DFT results

With HSE, we obtain for Al5Co2Ni2Ru [Cm] a DOS within ~0.4 eV of EF of 0.174 states/eV per atom, a degree of spin polarisation around EF of -0.27 % and a maximum local spin moment of 1.511 μ_B.
Calculations on iron monoaluminide [Pm-3m] with AM05 yield a DOS within ~0.4 eV of EF of 1.164 states/eV per atom, a degree of spin polarisation around EF of -57.58 % and a maximum local spin moment of 0.702 μ_B. Experimentally, it has an ordered moment of 0 μB (for Fe).